Simulation summary

DFT-LDA run on WSSe (P-3m1) finished: computed bandgap energy = 0.66 eV [measured: WSSe (P3m1): optical gap 1.84 eV (film, 1 layer, photoluminescence band centre)]
SevenNet-l3i5 (machine-learned potential) run on ordered Ga₀.₅Al₀.₅P (P4̄m2, no. 115) finished: shear modulus (VRH average) = 40.49 GPa, VRH Young's modulus = 104.0 GPa, elastic stiffness constant C11 = 143.4 GPa, elastic stiffness constant C12 = 34.49 GPa, elastic stiffness constant C13 = 63.54 GPa, elastic stiffness constant C33 = 114.8 GPa
DFT (PBEsol) run on Ru₃CoNi₄ (P2/m, no. 10), rhodium at the nickel position (next to 4 Ni and 8 Ru), 1 out of 16 finished: substitution energy E_sub = 0.12 eV
r²SCAN+rVV10 run on rock-salt NiO (remark: not the ground state) finished: D(E) averaged from about 0.4 eV below to about 0.4 eV above EF = 0.036 states/eV per atom
PET-OMat-S (machine-learned potential) run on 1T-TiSe₂ (P3̄m1, no. 164), two-dimensional (2D) nanosheet, 1L (remark: doubtful: it includes the strain energy of another functional's geometry) finished: formation energy per atom = -1.11 eV/atom
DFT-LDA run on MoVS₄ (Pmmn, no. 59), two-dimensional (2D) nanosheet, 1L finished: vacuum work function = 6.17 eV
optB88-vdW run on TaNb₃AsP₃ (Cm, no. 8), (010) face, 5.0 Å thick (remark: doubtful: it includes the strain energy of another functional's geometry) finished: surface energy σ = 2.71 J/m²
DFT (r2SCAN) run on MgGdGa (P6̄2m, no. 189), (101̄0) face, 6.3 Å thick finished: max. atomic spin moment ms = 7.295 μB
DFT (PBE) run on Mg₃Au, film with its surfaces parallel to the (0001) planes, roughly 8 angstroms thick finished: computed bandgap energy = 0.00 eV
PET-MAD-S 1.6 (machine-learned potential) run on Ag₂S (P4₃2₁2, no. 96) finished: average volume per atom = 20.3 Å³ per atom [measured: Ag2S (P21/c): volume 18.90 Å³/atom (diffraction)]
DFT-LDA run on PtAs₂ (P3̄m1, no. 164), neutral arsenic-on-platinum antisite defect, 27-atom supercell finished: D(E) averaged from about 0.4 eV below to about 0.4 eV above EF = 0.444 states/eV per atom
WC run on Na₂CaOF₂ (P4/mmm, no. 123), lanthanum at the calcium position, at a (001) biaxial strain of +1% (ordered structure's axes), site fraction 1/4 (remark: doubtful) finished: cell spin magnetic moment = 0.344 μB, max. atomic spin moment ms = 0.004 μB
DFT (PBE) run on alpha-Ge, neutral hydrogen interstitial, relative to the pure elements, supercell of 32 atoms (remark: doubtful) finished: E_form = 1.37 eV
DFT (PBE) run on Sc₂AuGaTe₅ (P3m1, no. 156), neutral native gold interstitial, 36-atom supercell finished: D(E) averaged from about 0.4 eV below to about 0.4 eV above EF = 0.329 states/eV per atom
SevenNet-0 (machine-learned potential) run on CdZnNF (P3m1, no. 156) (remark: without LO-TO splitting) finished: highest phonon wavenumber at q = 0 (without LO–TO splitting) = 448 cm⁻¹
LAK run on SnGeSiC (Pmn21) finished: computed bandgap energy = 0.00 eV
DFT (PBE) run on Bi₂As₂S₃Te₃, two-dimensional (2D) nanosheet finished: mean nearest-neighbour (NN) spacing = 2.671 Å, height difference Δz between the highest and lowest atoms = 7.312 Å, unit-cell edge length a = 4.022 Å, cell length b = 7.107 Å, As–neighbour distance averaged over the 3 closest atoms = 2.492 Å
WC run on PdBiSb (P1̄, no. 2), (001) face, 6.3 Å thick finished: computed bandgap energy = 0.00 eV
PET-MAD-S 1.6 (machine-learned potential) run on rock-salt YS, (001) face, 11.1 Å thick finished: surface energy σ = 0.60 J/m²
DFT (PBE) run on kesterite Ag₂ZnSiSe₄, (100) face, 12.0 Å thick finished: electron affinity = 4.54 eV
DFT (r2SCAN) run on ordered Cd₀.₅Zn₀.₅Te (P3m1, no. 156), gallium at the zinc position (site 3 of 3), 1 out of 9 finished: unit-cell edge length a = 4.489 Å, unit cell dimension c = 22.15 Å, average distance from the impurity site to the 4 nearest atoms = 2.821 Å, relative change in volume per atom = 1.096 %
vdW-DF-cx run on Ag₂In₃ (P3̄m1, no. 164), (101̄0) face, 4.1 Å thick (remark: doubtful: it includes the strain energy of another functional's geometry) finished: surface energy σ = 0.96 J/m²
MS2 run on MoSeTe (P6̄m2, no. 187) (remark: doubtful: it includes the strain energy of another functional's geometry) finished: formation energy per atom = -0.48 eV/atom
LDA (VWN) run on Bi₂S₃ (R3̄m, no. 166), two-dimensional (2D) nanosheet, number of layers: 2 finished: computed direct gap Eg,dir = 0.708 eV [measured: Bi2S3 (Pnma): smallest direct gap 1.7 eV (electrodeposited film)]